First-principles data

[r2SCAN, harmonic] MgCu2-type YNi2: lowest optical phonon at Γ (negative if imaginary) by r2SCAN = 129 cm⁻¹, highest phonon at Γ without the LO shift by r2SCAN = 251 cm⁻¹, lowest phonon among the waves that double the cell (negative if imaginary) by r2SCAN = 76 cm⁻¹, most imaginary phonon (negative, or 0 if there is none) by r2SCAN = 0 cm⁻¹, top of the phonon spectrum by r2SCAN = 251 cm⁻¹, mean phonon frequency by r2SCAN = 160 cm⁻¹
[r2SCAN, harmonic] hexagonal TiTa2W2B4C3 in P-6m2: lowest optical phonon at Γ (negative if imaginary) by r2SCAN = 93 cm⁻¹, highest phonon at Γ without the LO shift by r2SCAN = 938 cm⁻¹, lowest phonon among the waves that double the cell (negative if imaginary) by r2SCAN = 49 cm⁻¹, most imaginary phonon (negative, or 0 if there is none) by r2SCAN = 0 cm⁻¹, top of the phonon spectrum by r2SCAN = 953 cm⁻¹, mean phonon frequency by r2SCAN = 475 cm⁻¹
[r2SCAN, harmonic] hexagonal-diamond Ge in P63/mmc: lowest optical phonon at Γ (negative if imaginary) by r2SCAN = 59 cm⁻¹, highest phonon at Γ without the LO shift by r2SCAN = 295 cm⁻¹, lowest phonon among the waves that double the cell (negative if imaginary) by r2SCAN = 53 cm⁻¹, most imaginary phonon (negative, or 0 if there is none) by r2SCAN = 0 cm⁻¹, top of the phonon spectrum by r2SCAN = 295 cm⁻¹, mean phonon frequency by r2SCAN = 191 cm⁻¹; vs measured: highest zone-centre phonon = 299 cm⁻¹ (4-layer polytype, powder, Raman)
[r2SCAN, harmonic] trigonal Fe2Rh3Si in P-3m1: lowest optical phonon at Γ (negative if imaginary) by r2SCAN = 88 cm⁻¹, highest phonon at Γ without the LO shift by r2SCAN = 278 cm⁻¹, lowest phonon among the waves that double the cell (negative if imaginary) by r2SCAN = 65 cm⁻¹, most imaginary phonon (negative, or 0 if there is none) by r2SCAN = 0 cm⁻¹, top of the phonon spectrum by r2SCAN = 319 cm⁻¹, mean phonon frequency by r2SCAN = 194 cm⁻¹